DFT results

[r2SCAN+rVV10] palladium tetrafluoride [No. 43]: formation energy = -1.39 eV per atom
[r²SCAN] RuBe₃ [No. 221]: density = 5.63 g/cm³, cohesive energy = 4.71 eV/atom, states at Fermi level = 0.46 per eV per atom
[r²SCAN] Li4MoO5 [P-1]: density = 3.85 g/cm³, energy above competing phases = 11 meV/atom, cohesive energy = 4.90 eV/atom
[r²SCAN] NaV₂F₆ [No. 125]: formation energy = -3.17 eV per atom
[r2SCAN+U] La₂CuFeO₆ [No. 14]: largest atomic moment = 3.76 μB, magnetisation = 0.30 T, lead of parallel spins over the best other order = 51 meV per magnetic atom
[HSE06] CdPbPo₂ [No. 156]: theoretical band gap = 0.89 eV
[HSE06] barium sulfate [No. 74]: theoretical least direct gap = 7.25 eV, density = 4.06 g/cm³, energy above competing phases = 47 meV/atom; vs observed: BaSO4 (baryte, Pnma): density 4.48 g/cm³ (293 K)
[r²SCAN] Li₂Mn₃CrO₈ [No. 12]: formation energy = -2.23 eV per atom
[PBE] PbBeSiO₄ [No. 173]: formation energy = -2.33 eV per atom
[r²SCAN] Cs₃W₂Br₉ [No. 160]: formation energy = -1.25 eV per atom
[r²SCAN] ordered LiSr₀.₅Ca₁.₅ [No. 191]: magnetic moment = 0.00 μB per atom
[r2SCAN0] benitoite-type KMgP₃O₉: theoretical band gap = 8.23 eV
[r2SCAN+rVV10] PdPt₂I₆ [No. 58]: magnetic moment = 0.00 μB per atom
[PBE] NiPS [P213]: theoretical band gap = 0.00 eV
[r²SCAN] gamma-potassium nitrate: density = 2.22 g/cm³, energy above competing phases = -142 meV/atom, cohesive energy = 3.89 eV/atom; vs observed: KNO3 (Pnma): density 2.1 g/cm³ (specific gravity), cohesive energy 1804.1 kJ/mol, or 3.7396 eV per atom (enthalpy of atomisation at 298.15 K)
[r²SCAN] Cs₂Zn₃PbSb₄ [No. 21]: volume = 33.5 Å³ per atom
[r²SCAN] erbium aluminate [No. 63]: volume = 9.9 Å³ per atom
[r²SCAN] Ba₂ReO₃N [No. 71]: bulk modulus = 140 GPa
[r²SCAN] Ru(CN)₂ [No. 136]: formation energy = 0.39 eV per atom
[r²SCAN] dicobalt boride [No. 70]: largest atomic moment = 1.47 μB, magnetisation = 1.24 T, size of the spin polarisation at Fermi level = 59 %, lead of parallel spins over the best other order = 61 meV per magnetic atom; vs observed: Co2B (I4/mcm): net moment 0.54 μB/atom (at a low temperature, by magnetometry, on a single crystal); Co2B (tetragonal I4/mcm): ordered moment 0.76 μB (for Co, magnetization)
[r²SCAN] rubidium aluminum tungstate [No. 164]: magnetic moment = 0.00 μB per atom
[HSE06] LiInI₂ [No. 140]: theoretical band gap = 1.30 eV
[r2SCAN with spin-orbit coupling] LaPTe [No. 11]: spin splitting at the valence edge in r2SCAN = 0.000 meV, Rashba coefficient of the valence edge in r2SCAN = 0.00 eV Å, spin splitting at the conduction edge in r2SCAN = 0.000 meV, Rashba coefficient of the conduction edge in r2SCAN = 0.00 eV Å, valley splitting of the valence edge in r2SCAN = 0.000 meV
[r2SCAN+rVV10] YGeTe [No. 129]: volume = 25.1 Å³ per atom
[PBE] AgAuF₈ [No. 5]: volume = 16.4 Å³ per atom
[r2SCAN+U] K₁₄Co₈O₂₃ [No. 8]: lead of parallel spins over the best other order = -252 meV per magnetic atom
[PBE] Ni₂Ga₃ [No. 164]: shear modulus = 65 GPa, Young's modulus = 165 GPa
[r²SCAN] Ta₃VMo₂Os₂ [No. 160]: ratio of the density of states at the Fermi level to its mean on the emptier side = 0.43, mean density of states on the emptier side = 0.62 per eV per atom
[r²SCAN] RuReO₄ [No. 12]: largest atomic moment = 0.50 μB, magnetisation = 0.00 T, size of the spin polarisation at Fermi level = 0.0 %, lead of parallel spins over the best other order = -7.2 meV per magnetic atom
[r²SCAN] TiMo₂C₃ [No. 164]: density = 7.46 g/cm³, energy above competing phases = 146 meV/atom, cohesive energy = 6.75 eV/atom, states at Fermi level = 0.54 per eV per atom
[r2SCAN+U] MnTcO₃ [No. 148]: largest atomic moment = 4.06 μB, magnetisation = 0.41 T, lead of parallel spins over the best other order = -174 meV per magnetic atom
[PBE] huntite-type dysprosium aluminum borate: density = 4.30 g/cm³, energy above competing phases = 1 meV/atom